Calculated properties

Crystal & Symmetry & Theory & Energy of formation [eV/atom] & experiment \\
\hline
Ni$_3$PtBe$_4$ & Im$\bar{3}$m, cubic & r²SCAN & -0.53 & - \\
Ba3In2I8 & C2 & r2SCAN+rVV10 & -1.56 & - \\
NaLuS$_2$ & R$\bar{3}$m, rhombohedral & HSE & -2.01 & - \\
lithium cobalt oxide LiCoO2 & P63/mmc, no. 194 & r2SCAN+U & -1.65 & LiCoO2 (R-3m): formation enthalpy -679.6 kJ/mol (powder, 300 K) \\
HgZn3Se4 & I-42m & r²SCAN & -0.69 & - \\
La3PCl3 & Pm-3m & r²SCAN & -2.17 & - \\
K$_4$P$_2$S$_6$ & C2/m, monoclinic & r²SCAN & -1.09 & - \\
Pr$_3$InO & Pm$\bar{3}$m, cubic & r²SCAN & -1.56 & - \\
LiBe$_2$B$_2$ & I4$_1$/amd, tetragonal & GGA-PBEsol & 0.20 & - \\
SeBr$_2$Cl$_2$ & P2/c, monoclinic & r2SCAN+rVV10 & -0.32 & - \\
Tl$_2$Ga$_2$Te$_3$ & R$\bar{3}$m, rhombohedral & GGA-PBEsol & -0.22 & - \\
LiSc$_3$O$_4$ & Pm$\bar{3}$m, cubic & r²SCAN & -3.21 & - \\